| crystal | symmetry | system | method | result | expt. |
|---|---|---|---|---|---|
| Al2PAs | R3m | - | MS2 | hole effective mass (harmonic mean over directions) 0.327 mₑ | - |
| SiP2O7 | P63/m | - | SevenNet-0 (machine-learned potential) | atomic volume 12.0 Å³ per atom | SiP2O7 (P21/c): volume 11.01 Å³/atom (diffraction) |
| PtMoSe4 | P2/m | - | DFT-LDA | computed E_g 0.00 eV | - |
| Cu2SnHfO4 | Cm | lattice fixed to that of Cu2SnGeO4 | LDA+U | density of states N(E) averaged over approximately E_F ± 0.2 eV 0.162 states/eV per atom | - |
| Cs2CuPBr6 | P4/mmm | - | DFT (PBEsol) | computed E_g 0.00 eV | - |
| NiAgCu2 | I-4m2 | uniaxially strained by +2.4% along [110], zero transverse strain | r2SCAN meta-GGA | average nearest-neighbor distance ⟨d_NN⟩ 2.623 Å; shortest Cu–neighbor distance in the first coordination shell 2.623 Å; maximum first-shell bond length around copper 2.686 Å | - |
| Mg3Zn3SSe5 | Cm | biaxial ε_∥ = +2.25%, (001) plane | DFT-LDA | hole effective mass (harmonic mean over directions) 0.375 mₑ; E(ε) − E(0) 7.620 meV atom⁻¹; mean in-plane stress σ_∥ (positive = tensile) 2.253 GPa | - |
| MoReS4 | Pm | -1% uniaxial deformation along [100] | DFT-LDA | density of states N(E) averaged over approximately E_F ± 0.2 eV 0.510 states/eV per atom | - |